Calculated properties

Experiment gives unstrained MgTe (F-43m) a band gap of 3.5 eV (quoted in the Experimental column of Table 1). With r2SCAN, we obtain for MgTe (space group F-43m) (+1% uniaxial strain along [001]) a calculated direct gap E_g,dir of 3.081 eV.

As measured, MgNb2O6 (Pbcn) has a volume of 11.31 Å³/atom (diffraction). Calculations on MgNb2O6 (space group C2/m) with r2SCAN yield a volume of 12.4 Å³/atom.

With r2SCAN, we obtain for tetragonal BaO2 (-1.5% (110) biaxial strain) a strain energy E_s of 4.615 meV/atom and a mean biaxial stress (tension positive) of -2.710 GPa.

Calculations on Ti4Pt4Ge3Si (space group Pmm2) with PET-OMat-S (machine-learned potential) yield a bulk elastic modulus of 156 GPa.

Calculations on Y3Sc3CuSi2 (space group P-62m) with PBEsol (remark: without LO-TO splitting) yield a highest-frequency Γ mode without LO–TO splitting of 276 cm⁻¹.

Calculations on ordered Cd0.5Hg0.5Se0.5Te0.5 (space group Pm) (+1.6% [001] uniaxial strain, lateral dimensions fixed) with r2SCAN yield an average nearest-neighbor distance ⟨d_NN⟩ of 2.733 angstrom, a min. Se–1NN distance of 2.688 angstrom and a longest Se–neighbour distance in the first coordination sphere of 2.753 angstrom.

Calculations on AuCoTe2 (space group P63/mmc) with PET-MAD-S 1.6 (machine-learned potential) yield a single-crystal elastic constant C44 of 8.11 GPa, a Poisson's ratio ν_H in the Hill approximation of 0.367, a polycrystalline longitudinal elastic wave velocity v_l of 3.403 km/s, a transverse elastic wave velocity in the polycrystal of 1.560 km/s and a Debye temperature from elastic constants of 181.3 K.

Calculations on Hf4C3N (space group P4/mmm) with PBEsol yield a bulk elastic modulus of 258 GPa.

Calculations on ScAgAl (space group Amm2) with PBEsol yield a volume of 18.3 Å³/atom.

With PBEsol, we obtain for Fr2MoCuI6 (space group Fm-3m) (at 0.5 GPa) (remark: not the ground state) a largest atomic spin magnetic moment of 2.379 Bohr magnetons.

Calculations on W5Pt (space group Cmmm) with HSE06 yield a formation energy per atom of 0.13 eV atom⁻¹.

Calculations on AlNbO4 (space group Pnc2) (+2.4% uniaxial strain along [100], other dimensions held) with HSE06 (remark: without LO-TO splitting) yield a highest-frequency Γ mode without LO–TO splitting of 876 cm⁻¹.

Calculations on CuNiGe3O8 (space group Cm) (-1.5% (100) biaxial strain) with PBEsol yield a min. optical phonon freq. at Γ (imag. as negative) of 151.0 cm⁻¹.

With r2SCAN, we obtain for Rb2AcYTe3S (space group Pm) a directional harmonic mean hole mass ⟨1/m_h*⟩⁻¹ of 0.493 mₑ, a maximum phonon frequency at Γ (simulation cell) of 207.8 cm⁻¹ and an energy of mixing ΔE_mix (reference states: Rb2AcYTe4 and Rb2AcYS4, both in space group P2/m) of 41.01 meV/atom.

With PBEsol, we obtain for ordered Pb2CdS1.5Se1.5 (space group C2/m) a volume of 25.0 Å³/atom.

Calculations on CsBr2 (space group C2/m) (lattice parameters set to FrBr2 values) with PET-MAD-S 1.6 (machine-learned potential) yield a min. optical phonon freq. at Γ (imag. as negative) of 22.57 cm⁻¹.

With HSE06, we obtain for LiLuPtSn (space group F-43m) (remark: without LO-TO splitting) a highest-frequency Γ mode without LO–TO splitting of 336 cm⁻¹.

With r2SCAN, we obtain for TiNH (space group F-43m) a unit-cell parameter a of 4.656 angstrom, a theoretical density of 4.138 g/cm3 and an average nearest-neighbor distance ⟨d_NN⟩ of 2.016 angstrom.

With r2SCAN, we obtain for ZrIrAuAl (space group F-43m) (remark: without LO-TO splitting) a highest-frequency Γ mode without LO–TO splitting of 233 cm⁻¹.

With SevenNet-0 (machine-learned potential), we obtain for Li3PSe4 (space group I-42m) a min. optical phonon freq. at Γ (imag. as negative) of 42.56 cm⁻¹.

Experimentally, MgPbF6 (R-3) has a volume of 13.88 Å³/atom (diffraction). Calculations on MgPbF6 (space group Fm-3m) with PET-MAD-S 1.6 (machine-learned potential) yield a volume of 16.5 Å³/atom.

With PBEsol, we obtain for AuInS4 (space group C2/m) a density of states within about 0.2 eV of the Fermi energy of 0.294 states/eV per atom.

Calculations on ordered CuIn0.5Al0.5Se2 (space group I-42m) with r2SCAN yield a unit-cell parameter a of 5.694 angstrom, a unit-cell edge length c of 11.35 angstrom, a theoretical density of 5.277 g/cm3 and an average nearest-neighbor distance ⟨d_NN⟩ of 2.439 angstrom.

Calculations on BeCd2Se3 (space group P3m1) with r2SCAN (remark: without LO-TO splitting) yield a highest-frequency Γ mode without LO–TO splitting of 547 cm⁻¹.